Computed values

r²SCAN predicts that YCoO$_{3}$ (yttrium cobaltite) in No. 9 has a heat of formation of -2.5 eV per atom.
r²SCAN predicts that BaPbO$_{3}$ (barium plumbate) in No. 74 has a bulk modulus of 117 GPa.
SCAN predicts that B4C in R-3m has a magnetization M of 0.0 Bohr magnetons per atom.
r2SCAN+rVV10 gives Al4SbAs3 in P-43m a bulk modulus of 71 GPa.
r2SCAN+rVV10 predicts that PtSeO5 in P3 (remark: the magnetic order is undecided) has a largest atomic magnetic moment of 0.57 Bohr magnetons, a saturation magnetization of 0.04 T and a min(E$_{non}$-FM) − E$_{FM}$ of -18 meV per magnetic atom.
r²SCAN gives WO$_{2}$ (tungsten dioxide) in No. 62 a volume per atom of 11 Å3/atom. Measurements on WO2 (P21/c) find a volume of 11.09 Å³/atom (diffraction).
r²SCAN gives CuSc3O5 in P63/mmc a magnetization M of 0.0 Bohr magnetons per atom.
r²SCAN gives Sr$_{2}$TiSiO$_{6}$ in No. 19 a volume per atom of 14 Å3/atom.